Calculated properties

r2SCAN gives orthorhombic SrMgIn [Pnma] an average volume per atom of 31 Å3/atom. r2SCAN gives tetragonal LaAlN₂ [I-42d] an average volume per atom of 14 Å3/atom. Experimentally, CaCl2 (Pnnm) has a volume of 28.09 Å³/atom (diffraction). HSE06 gives CaCl2 [I41/amd] an average volume per atom of 32 Å3/atom. r2SCAN predicts that BAsF6 [R-3] has an average volume per atom of 10 Å3/atom. r2SCAN predicts that RbGeH3 [R3m] has an average volume per atom of 18 Å3/atom. r2SCAN predicts that β-osmium tetraphosphide has an average volume per atom of 16 Å3/atom. r2SCAN predicts that tetragonal Ti₂MoPdCd [I4mm] has an average volume per atom of 16 Å3/atom. r2SCAN gives NaHgPb [P-6m2] an average volume per atom of 28 Å3/atom. In experiments on Cs2NaYBr6 (Fm-3m), the volume is 36.12 Å³/atom (diffraction). r2SCAN+rVV10 gives elpasolite Cs₂NaYBr₆ an average volume per atom of 35 Å3/atom. r2SCAN+U gives rhombohedral lead nickelate (PbNiO₃) [R3c] an average volume per atom of 12 Å3/atom. r2SCAN predicts that tetragonal Ba₃Hg₂ [P4/mbm] has an average volume per atom of 42 Å3/atom. r2SCAN predicts that cubic LiScAl₆ [Fm-3m] has an average volume per atom of 17 Å3/atom. r2SCAN gives tetragonal SrRu₂B₂ [I4/mmm] an average volume per atom of 17 Å3/atom. r2SCAN+rVV10 predicts that hexagonal Li₂RhPt [P-6m2] has an average volume per atom of 13 Å3/atom. optB86b-vdW gives orthorhombic MoI₂F₆ [Fmmm] an average volume per atom of 24 Å3/atom. When Yb2Pb (Pnma) is measured, the volume is 31.09 Å³/atom (diffraction). r2SCAN gives hexagonal Yb₂Pb [P6₃/mmc] an average volume per atom of 29 Å3/atom.